First-principles data

Within r2SCAN, ZnBaSbTe$_{4}$ (P2$_{1}$/c, monoclinic) is found to have an atomic volume of 38.1 Å3/atom.

Cu2MnSnO4 (C2/m) was studied in r2SCAN+U, where its atomic volume equals 13.1 Å3/atom.

SnGe$_{3}$O$_{8}$ (Immm, orthorhombic) was studied in r2SCAN, where its atomic volume equals 10.0 Å3/atom.

Within r2SCAN+rVV10, InPd$_{3}$As$_{3}$ (P2$_{1}$, monoclinic) is found to have an atomic volume of 18.0 Å3/atom.

Within r2SCAN, RuCoSr$_{6}$Si (Cmcm, orthorhombic) is found to have an atomic volume of 40.2 Å3/atom.

Within r2SCAN, Ni$_{4}$Ag$_{6}$LiO$_{12}$ (P2/m, monoclinic) is found to have an atomic volume of 11.2 Å3/atom.

Within r2SCAN+rVV10, Cu$_{3}$LaSb$_{2}$ (P4/nmm, tetragonal) is found to have an atomic volume of 20.3 Å3/atom.

Within r2SCAN, Ba2GaSe3 (Pma2) is found to have an atomic volume of 35.9 Å3/atom.

Within r2SCAN, Pb2Ni2O7 (Fd-3m) (no spin) is found to have an atomic volume of 11.0 Å3/atom.

MoLa$_{3}$O$_{6}$ (P6$_{3}$/mcm, hexagonal) was studied in r2SCAN, where its atomic volume equals 18.6 Å3/atom.

Within r2SCAN, TbH$_{3}$ (terbium trihydride) (Pm-3n, cubic) is found to have an atomic volume of 8.9 Å3/atom.

Co$_{2}$MnP (Fm-3m, cubic) was studied in r2SCAN, where its atomic volume equals 10.9 Å3/atom.

Co2Sn2Ge (Cmcm) was studied in r2SCAN, where its atomic volume equals 18.0 Å3/atom.

Within r2SCAN+U, MnRuO4 (P21/c) is found to have an atomic volume of 9.9 Å3/atom.

MoFe$_{12}$Bi$_{14}$O$_{42}$ (C2, monoclinic) was studied in r2SCAN+rVV10, where its atomic volume equals 13.4 Å3/atom.

Within r2SCAN, InCo$_{8}$Fe$_{7}$ (Pm-3m, cubic) is found to have an atomic volume of 11.9 Å3/atom.

Within r2SCAN+rVV10, ZnSbCl$_{7}$ (P2$_{1}$/c, monoclinic) is found to have an atomic volume of 26.4 Å3/atom.

Within r2SCAN, Sn$_{3}$InV$_{2}$ (Cmmm, orthorhombic) is found to have an atomic volume of 21.8 Å3/atom.

Within r2SCAN+rVV10, Ba$_{5}$TeS$_{4}$ (I4/m, tetragonal) is found to have an atomic volume of 34.8 Å3/atom.

NbBiSrO$_{5}$ (P2$_{1}$/c, monoclinic) was studied in r2SCAN, where its atomic volume equals 16.3 Å3/atom.

ScGe$_{3}$N$_{5}$ (P2$_{1}$/m, monoclinic) (non-spin-polarized) was studied in r2SCAN, where its atomic volume equals 12.4 Å3/atom.

OsScBiKO$_{6}$ (P2$_{1}$, monoclinic) was studied in HSE06, where its atomic volume equals 13.1 Å3/atom.

Within r2SCAN, CeVO4 (P2/c) is found to have an atomic volume of 12.0 Å3/atom. When CeVO4 (I41/amd) is measured, the volume is 14.83 Å³/atom (diffraction).

Fe$_{2}$YLaSi$_{4}$ (Amm2, orthorhombic) was studied in r2SCAN, where its atomic volume equals 17.6 Å3/atom.

AlZnPO (P1, triclinic) was studied in r2SCAN+rVV10, where its atomic volume equals 15.2 Å3/atom.

Within r2SCAN, YbMnSiO5 (P-1) is found to have an atomic volume of 11.0 Å3/atom.

Pd$_{2}$Co$_{3}$V (C2/m, monoclinic) was studied in PBEsol, where its atomic volume equals 12.3 Å3/atom.

Bi$_{3}$ScAs$_{4}$ (R-3m, rhombohedral) was studied in r2SCAN+rVV10, where its atomic volume equals 25.1 Å3/atom.

Within r2SCAN+U+rVV10, Ti$_{2}$BiO$_{5}$ (Pbam, orthorhombic) is found to have an atomic volume of 12.4 Å3/atom.

Li2CuO2 (Immm) was studied in r2SCAN+U, where its atomic volume equals 9.7 Å3/atom. Experimentally, it has a volume of 9.62 Å³/atom (diffraction).

Pd$_{3}$Ru$_{2}$Sb$_{5}$ (P-1, triclinic) was studied in r2SCAN+rVV10, where its atomic volume equals 19.4 Å3/atom.

BiInSe2 (C2/m) was studied in r2SCAN+rVV10, where its atomic volume equals 30.1 Å3/atom.